We ran r2SCAN meta-GGA on Sr2Be3O5 (space group P321) and found that its bulk modulus K is 117 GPa.
When gamma-Be2(BO3)F is calculated with GGA-PBE, the bulk modulus K is 122 GPa.
We ran r2SCAN meta-GGA on CaAuZn (space group Pnma) and found that its bulk modulus K is 67 GPa.
When EuTl (space group Pm-3m) is calculated with r2SCAN meta-GGA, the bulk modulus K is 37 GPa.
We ran r2SCAN meta-GGA on LiNi2Ga (space group Fm-3m) and found that its bulk modulus K is 136 GPa.
When cubic trizirconium tetranitride is calculated with r2SCAN meta-GGA, the bulk modulus K is 194 GPa. As measured, it has a bulk modulus of 219 GPa (cubic (c-Zr3N4)).
When MgTi3N (space group Pm-3m) is calculated with GGA-PBE, the bulk modulus K is 140 GPa.
We ran r²SCAN+rVV10 on dilithium cyanamide (space group I4/mmm) and found that its bulk modulus K is 54 GPa.
When HfAuGa (space group P-6m2) is calculated with r2SCAN meta-GGA, the bulk modulus K is 149 GPa.
We ran r2SCAN meta-GGA on Ti3Pd3SiP2 (space group P-62m) and found that its bulk modulus K is 183 GPa.
When Cs2CaOsH6 (space group Fm-3m) is calculated with r2SCAN meta-GGA, the bulk modulus K is 42 GPa.
We ran r2SCAN meta-GGA on CeCoGa5 (space group P4/mmm) and found that its bulk modulus K is 93 GPa.
We ran GGA-PBE on Ni2Se (space group Fm-3m) and found that its bulk modulus K is 120 GPa.
We ran GGA-PBE on ZrAu2Zn (space group Fm-3m) and found that its bulk modulus K is 132 GPa.
When YTe2 (space group P4/nmm) is calculated with r2SCAN meta-GGA, the bulk modulus K is 62 GPa.
We ran r2SCAN meta-GGA on B2 rhodium aluminide (space group Pm-3m) and found that its bulk modulus K is 216 GPa.
When rock-salt lithium bromide is calculated with r2SCAN meta-GGA, the bulk modulus K is 28 GPa. Measurements on it find a bulk modulus of 26.3 GPa (4.2 K).
When K4CdP2 (space group R-3m) is calculated with r2SCAN meta-GGA, the bulk modulus K is 18 GPa.
We ran r²SCAN+rVV10 on alpha-Bi2O3 (space group P21/c) and found that its bulk modulus K is 68 GPa. When Bi2O3 (P21/c) is measured, the bulk modulus is 85.4 GPa (alpha, monoclinic, powder, 300 K, high-pressure synchrotron XRD).
We ran r²SCAN+rVV10 on PbAu2O4 (space group I41/a) and found that its bulk modulus K is 116 GPa.
We ran r2SCAN meta-GGA on KMg4Ge2Sb (space group P4/mmm) and found that its bulk modulus K is 44 GPa.
When Zr2CuSb3 (space group P-4m2) is calculated with r2SCAN meta-GGA, the bulk modulus K is 98 GPa.
We ran GGA-PBE on HfFe3B2 (space group P6/mmm) (no spin) and found that its bulk modulus K is 254 GPa.
When Hf2Nb2N3 (space group R-3m) is calculated with r2SCAN meta-GGA, the bulk modulus K is 251 GPa.
We ran r2SCAN meta-GGA on calcium titanosilicate (space group C2/c) and found that its bulk modulus K is 136 GPa. Experiment gives it a bulk modulus of 131.4 GPa (titanite A2/a, isothermal, high-pressure A2/a phase, fit to data above 3.6 GPa, K' fixed at 4, high-pressure X-ray diffraction).
We ran r2SCAN meta-GGA on Re6BeB2 (space group Fddd) and found that its bulk modulus K is 379 GPa.
When TiNb2Ge2 (space group P4/mbm) (spin-unpolarized) is calculated with r2SCAN meta-GGA, the bulk modulus K is 176 GPa.
We ran r²SCAN+rVV10 on K2F5 (space group C2/m) and found that its bulk modulus K is 21 GPa.
We ran r²SCAN+rVV10 on RbCeTe2 (space group R-3m) and found that its bulk modulus K is 29 GPa.
When Al3BO6 (space group Pnma) is calculated with r²SCAN+rVV10, the bulk modulus K is 234 GPa.
We ran r2SCAN meta-GGA on A-type yttrium sesquioxide (space group P-3m1) and found that its bulk modulus K is 152 GPa. In experiments on Y2O3 (Ia-3), the bulk modulus is 148.9 GPa (polycrystal, 99.7% dense, ultrasonic).
When Pt4Sn (space group Cmmm) is calculated with GGA-PBE, the bulk modulus K is 207 GPa.